Experiment gives unstrained SnO2 (P42/mnm) a volume of 11.92 Å³/atom (diffraction).
Task: estimate the rigid-ion Morse (force field) result for pyrite-type SnO2 [Pa-3, no. 205] (biaxially strained by +1% in the (111) plane).
Answer: average volume per atom 11 A^3/atom

Q: What does PET-OMAD-S (machine-learned potential) give for ordered W0.5Mo0.5O3 [P4mm, no. 99]?
A: The average volume per atom is 14 A^3/atom.

Q: What does PBE+D3(BJ) give for RbAgCl2 [P-3m1]?
A: The average volume per atom is 27 A^3/atom.

Task: estimate the AM05 result for ZrIr4Ag [F-43m, no. 216].
Answer: average volume per atom 16 A^3/atom

Task: estimate the PBE result for WTaC2 [P4/mmm, no. 123].
Answer: average volume per atom 11 A^3/atom

Q: What does r²SCAN give for Ni4MgGe [P-6m2, no. 187]?
A: The average volume per atom is 12 A^3/atom.

Q: What does RPBE give for Ge3Si [P3m1]?
A: The average volume per atom is 24 A^3/atom.

Task: estimate the PET-OMat-S (machine-learned potential) result for NbWAl10 [R-3, no. 148] (+1% strain applied along the [0001] axis).
Answer: average volume per atom 16 A^3/atom